At the DFT-PBEsol level, Cu3AgMo2Ti2 [P4mm, #99] shows a DOS near E_F (about ±0.2 eV) of 1.008 states/eV per atom. At the rev-vdW-DF2 level, VZrPtS6 [P3m1] (on the lattice of HfZrPtS6) shows an avg. NN distance r_NN of 2.472 Å and a ⟨d⟩ from the V site to its 6 NNs of 2.446 Å. According to PET-OMat-S (machine-learned potential), SnNiRhLaSb [P4/nmm, #129] (-1% equibiaxial strain in (100)) has an elastic strain energy of 2.229 meV/atom and an average in-plane stress (tensile positive) of -1.729 GPa. At the DFT (LDA) level, BiOsSr2O6 [R-3, #148] shows a net magnetization of 0.26 Bohr magnetons per atom. According to SCAN+rVV10, MnCrW2 [Fm-3m, #225] has a DOS near E_F (about ±0.2 eV) of 0.680 states/eV per atom and a Fermi velocity averaged over the Fermi surface of 3.884 10⁵ m/s. According to BEEF-vdW, LaPtSbO6 [P-31m] has a volume per atom of 14.6 Å^3/atom. At the r²SCAN+D3(BJ) level, C32H30O8S2 [P-1] (at 1 GPa) shows a volume per atom of 8.9 Å^3/atom. Experimentally, C32H30O8S2 (P-1) at ambient pressure has a volume of 9.78 Å³/atom (100 K, diffraction). At the MACE-MPA-0+D3(BJ) (machine-learned potential) level, TiHf2S4Se2 [Cm, #8] (-0.5% equibiaxial strain in (001)) shows an elastic strain energy of 0.545 meV/atom and an average in-plane stress (tensile positive) of -0.826 GPa. According to r²SCAN+D3(BJ)-ATM, WVS3Se [P3m1, #156] (8 GPa) has a volume per atom of 16.4 Å^3/atom. According to CAM-B3LYP, Ag3AsO4 [R3c, #161] (uniaxial [11-20] strain of +0.5%) has a calculated minimum vertical band gap of 4.635 eV. Experimentally, unstrained Ag3AsO4 (P-43n) has a band gap of 1.55 eV (powder, diffuse reflectance). At the PET-MAD-S 1.6 (machine-learned potential) level, SnGe2STe2 [P-3m1] shows a formation energy of -0.10 eV per atom. According to r²SCAN+D3(BJ), GaScCl6 [C2, #5] has a formation energy of -1.89 eV per atom. According to DD-RSH-CAM, TlSbF6 [R-3] has a calculated band gap of 8.28 eV. According to DFT-r2SCAN, Co8W3Mn [P-4m2, #115] (at the lattice parameters of NbW3Co8) has a net magnetization of 1.51 Bohr magnetons per atom. At the DFT-PBEsol level, GaPtMg [I4mm, #107] shows a volume per atom of 15.6 Å^3/atom. According to r²SCAN+D3(BJ), NbSn2TiSe8 [P3m1, #156] (at the lattice parameters of TiSn2NbS8) has a calculated band gap of 0.00 eV. At the DFT (LDA) level, CdHgMgS3 [P3m1, #156] shows a volume per atom of 23.9 Å^3/atom. At the DFT-r2SCAN level, alpha-Fe shows a Debye temperature Θ_D from the average sound velocity of 427.1 K. Experimentally, it has a Debye temperature of 453 K (calorimetric, fitted to heat capacity curve). According to DFT-HSE06, AlSc6N7 [I4/mmm, #139] (1.5 GPa) has a calculated minimum vertical band gap of 0.981 eV. According to optPBE-vdW, Cu4PtNi3 [P2/m, #10] has a DOS near E_F (about ±0.2 eV) of 0.913 states/eV per atom, a spin polarisation of the electronic states near the Fermi level of -10.37 % and a maximum local spin moment of 0.115 μB. At the DFT (LDA) level, Ni3Ta [P63/mmc, #194] (remark: doubtful: it includes the strain energy of another functional's geometry) shows a formation energy of -0.37 eV per atom. At the rev-vdW-DF2 level, demicheleite-(Br) (BiSBr) (+2.4% equibiaxial strain in (010)) shows an electron effective mass of 0.38 m₀. At the r²SCAN+D3(BJ) level, C4H6Cl10Ge4 [P-1, #2] (uniaxial [010] strain of -1%) shows a calculated band gap of 4.38 eV. According to DFT-r2SCAN, CaMgMo2N6 [P1] (+2% biaxial strain in the (010) plane) has an electron effective mass of 0.84 m₀. According to BEEF-vdW, ordered LaSi0.25Ge0.75 [Cm, #8] has a DOS near E_F (about ±0.2 eV) of 0.922 states/eV per atom. According to DD-r²SCANH, MoLuN3 [Ama2, #40] has a calculated band gap of 1.95 eV. According to rev-vdW-DF2, Bi3Se4 [R-3m, #166] (-3% equibiaxial strain in (0001)) (remark: doubtful) has an elastic strain energy of 9.499 meV/atom. According to DFT-PBEsol, PbCo2Mn [Fm-3m, #225] (uniaxial [001] strain of +0.75%) has a net magnetization of 1.28 Bohr magnetons per atom. At the mBEEF level, Pt3PdLa4Si4 [C2, #5] shows a DOS near E_F (about ±0.4 eV) of 0.607 states/eV per atom. According to DFT-r2SCAN, TlCs2Br3 [Immm, #71] has a G_VRH of 5.70 GPa, a Young's modulus (Voigt–Reuss–Hill average) of 15.08 GPa, a Poisson's ratio (Hill) of 0.322, a longitudinal sound velocity v_l (polycrystalline) of 2.224 km s⁻¹ and a transverse sound velocity v_t of the polycrystalline aggregate of 1.139 km s⁻¹. According to DFT-PBEsol, Zn3Pb3S2Se4 [Cm, #8] has an electron effective mass of 0.43 m₀. At the vdW-DF3-opt2 level, CGa4Br6O [R3m, #160] (1 GPa) shows a volume per atom of 26.9 Å^3/atom.